- orthorhombic B2PAs [Pmc2_1]: PBEsol volume per atom 12.5 Å3/atom
- trigonal Mg2H2O3 [P-3m1]: vdW-DF-cx lowest Γ-point phonon frequency excluding acoustic modes (imaginary reported as negative) 160.4 cm⁻¹
- orthorhombic InAgZr [Cmcm]: PET-MAD-S 1.6 (machine-learned potential) volume per atom 20.3 Å3/atom
- trigonal CuCo2Ta3 [P-3m1]: WC calculated band-gap energy 0.00 eV
- tetragonal NiZr2Hf [P4/mmm]: r²SCAN mass density 9.015 g cm⁻³, mean nearest-neighbour distance 2.868 Å, lattice constant a 3.201 Å, lattice parameter c 7.543 Å, average nearest-neighbor distance at the 8-coordinate Ni site 2.783 Å
- AlB2PAs2 [Imm2], -1% uniaxial strain along [010]: HSE06 calculated direct gap E_g,dir 2.114 eV
- LaIrSiN [P4/nmm]: OFR2 volume per atom 16.4 Å3/atom
- ScTiFeRe3 [R3m]: r²SCAN formation energy per atom -0.27 eV/atom
- rhombohedral Cr3VS6 [R-3]: r²SCAN+rVV10 (remark: not the ground state) formation energy per atom -1.19 eV/atom
- tetragonal RhPt5Zr4Y2 [I4/mmm]: PBEsol bulk modulus 140 GPa
- cubic InCu4La [F-43m], +2% biaxial strain in the (001) plane: PET-OMat-S (machine-learned potential) (remark: without LO-TO splitting) top zone-centre optical mode 205 cm⁻¹
- SrZn2F6 [C2/m], -1.2% biaxial strain in the (001) plane: r²SCAN maximum first-shell bond length around zinc 2.126 Å, out-of-plane strain ε_⊥ for the (001) orientation 1.268 %
- tetragonal InCu2Sr2Si [P4mm]: r²SCAN calculated band-gap energy 0.00 eV
- cubic CaF2, +1% biaxial strain in the (110) plane: HSE06 calculated band-gap energy 9.30 eV [experiment: unstrained CaF2 (Fm-3m): band gap 12.0 eV]
- rhombohedral ordered Cd0.2Zn0.8S0.8Te0.2 [R3m]: PBEsol volume per atom 21.9 Å3/atom
- trigonal ordered Hf0.5Ti1.5GeC3 [P3m1]: r²SCAN (remark: without LO-TO splitting) top zone-centre optical mode 766 cm⁻¹